DFT results

Eu2Cd6Al3 (R-3c)
functional: PBE+U
unit-cell parameter a: 8.993 Å
c: 22.68 Å

YCo2F8 (I-42m)
functional: PBE+U
unit-cell parameter a: 4.872 Å
c: 11.31 Å

ordered W1.5Mo0.5Ru (Amm2), under an applied pressure of 16 GPa
functional: DFT-PBEsol
unit-cell parameter a: 3.806 Å
lattice parameter b: 3.817 Å
c: 11.81 Å
mass density: 16.44 g/cm^3
mean distance to the closest neighbouring atom: 2.654 Å
shortest bond length from Ru to its first coordination sphere: 2.656 Å

Ge2Bi3SbTe8, two-dimensional (2D) nanosheet
functional: DFT-PBEsol
unit-cell parameter a: 4.272 Å
lattice parameter b: 7.412 Å
mean distance to the closest neighbouring atom: 2.981 Å
thickness between the outermost atoms: 10.91 Å
shortest bond length from Bi to its first coordination sphere: 3.023 Å
largest Bi–ligand distance in the first coordination shell: 3.244 Å

Si5C4Ge (R3m), at 2.5 GPa
functional: DFT-PBEsol
remark: doubtful: the cell's symmetry or starting geometry may have kept it from a lower structure
unit-cell parameter a: 3.026 Å
c: 45.87 Å
mass density: 3.577 g/cm^3
mean distance to the closest neighbouring atom: 1.925 Å
shortest bond length from C to its first coordination sphere: 1.859 Å
largest C–ligand distance in the first coordination shell: 1.887 Å

CCTO (CaCu3Ti4O12), -1.5% isotropic strain within the (111) plane
functional: DFT-PBEsol
unit-cell parameter a: 7.330 Å
mass density: 5.181 g/cm^3
mean distance to the closest neighbouring atom: 1.965 Å
shortest bond length from Ca to its first coordination sphere: 2.552 Å
largest Ca–ligand distance in the first coordination shell: 2.589 Å
strain component in the direction normal to (111): 1.335 %
expt.: unstrained CaCu3Ti4O12 (body-centred cubic CCTO structure, Im-3): a = 7.393 Å (ceramic, XRD)

In3Cu5O4 (Cm), under an applied pressure of 3 GPa
functional: DFT-r2SCAN
unit-cell parameter a: 5.849 Å
lattice parameter b: 6.101 Å
c: 10.25 Å
mass density: 6.592 g/cm^3
mean distance to the closest neighbouring atom: 1.911 Å
shortest bond length from Cu to its first coordination sphere: 1.783 Å

ZnCdSn2O6 (R3), +2.4% uniaxial strain along [0001]
functional: DFT-PBE
unit-cell parameter a: 5.448 Å
c: 15.04 Å
mass density: 6.590 g/cm^3
mean distance to the closest neighbouring atom: 2.084 Å
shortest bond length from Zn to its first coordination sphere: 2.067 Å
largest Zn–ligand distance in the first coordination shell: 2.067 Å

ordered Sn0.2Si0.8C (R3m)
functional: DFT (LDA)
unit-cell parameter a: 3.160 Å
c: 38.99 Å
mass density: 4.300 g/cm^3
mean distance to the closest neighbouring atom: 1.892 Å
shortest bond length from C to its first coordination sphere: 1.835 Å
largest C–ligand distance in the first coordination shell: 2.041 Å

KLiSe (P4/nmm)
functional: DFT-PBEsol
unit-cell parameter a: 4.458 Å
c: 7.186 Å
mass density: 2.907 g/cm^3
mean distance to the closest neighbouring atom: 2.850 Å
shortest bond length from Li to its first coordination sphere: 2.625 Å
largest Li–ligand distance in the first coordination shell: 2.625 Å
expt.: a = 4.517, c = 7.241 Å (Guinier X-ray powder diffraction)

CoNiO3 (R-3), -1.5% biaxial strain in the (0001) plane
functional: DFT-PBEsol
unit-cell parameter a: 4.710 Å
c: 13.21 Å
mass density: 6.500 g/cm^3
mean distance to the closest neighbouring atom: 1.859 Å
shortest bond length from O to its first coordination sphere: 1.850 Å
largest O–ligand distance in the first coordination shell: 1.982 Å

YbTlSSe (R3m)
functional: DFT-PBE
remark: doubtful
unit-cell parameter a: 4.178 Å
c: 20.76 Å